{"compound": "ThGa", "space_group": "R-3m", "measured": "ThGa (Pnma): volume 25.58 Å³/atom (diffraction)", "method": "PET-OMat-S (machine-learned potential)", "remark": "doubtful: it relaxed to a cell whose proportions differ from the given one's by over 8%", "atomic volume [A^3/atom]": 28}
{"compound": "CsKMgSe2", "space_group": "P-4m2", "method": "DFT (LDA)", "atomic volume [A^3/atom]": 32}
{"compound": "MgZnAl4O8", "space_group": "Cm", "system": "biaxial ε_∥ = +0.75%, (001) plane", "method": "DFT (r2SCAN)", "longest Al–neighbour distance in the first coordination sphere [Å]": 2.021, "relative change in the (001) interplanar spacing [%]": -0.755}
{"compound": "Hg5SSe4", "space_group": "R3m", "system": "+1% uniaxial strain along [0001]", "method": "DFT (PBE)", "atomic volume [A^3/atom]": 30}
{"compound": "SnGe2SiO8", "space_group": "Pm", "system": "-4.5% uniaxial strain along [010]", "method": "rigid-ion Morse (force field)", "atomic volume [A^3/atom]": 10}
{"compound": "MnBi", "space_group": "P63/mmc", "system": "biaxial ε_∥ = +1.2%, (0001) plane", "measured": "unstrained MnBi (low-temperature phase (LTP), P63/mmc): saturation moment per atom 1.9 μB (low temperature, approximate, magnetometer)", "method": "DFT (r2SCAN)", "total magnetic moment per atom [μB/atom]": 1.8}
{"compound": "TiNbCu4", "space_group": "F-43m", "system": "biaxial ε_∥ = +3%, (001) plane", "method": "DFT (LDA)", "DOS near E_F (about ±0.2 eV) [states/eV per atom]": 1.642, "E(ε) − E(0) [meV per atom]": 15.04, "average in-plane stress (tensile positive) [GPa]": 6.216}
{"compound": "Sn3SSe5", "space_group": "P3m1", "system": "-4.5% uniaxial strain along [0001], other dimensions held", "method": "PBE+D3(BJ)", "remark": "doubtful: the gap is so narrow that the bands may be inverted", "effective mass of electrons [mₑ]": 0.23}
{"compound": "Janus SnSSe", "space_group": "P3m1", "system": "biaxial ε_∥ = -2.4%, (0001) plane", "method": "PBE+D3(BJ)", "relative change in the (0001) interplanar spacing [%]": 2.180}
{"compound": "ZrCuPb2", "space_group": "P4/nmm", "method": "DFT (LDA)", "DOS near E_F (about ±0.2 eV) [states/eV per atom]": 0.499}
{"compound": "CsCl-type KI", "system": "biaxial ε_∥ = +0.8%, (110) plane", "method": "DFT (LDA)", "E(ε) − E(0) [meV per atom]": 0.445, "average in-plane stress (tensile positive) [GPa]": 0.245}
{"compound": "cubic CsHgCl3", "space_group": "Pm-3m", "measured": "volume 32.20 Å³/atom (diffraction)", "method": "SCAN", "atomic volume [A^3/atom]": 30}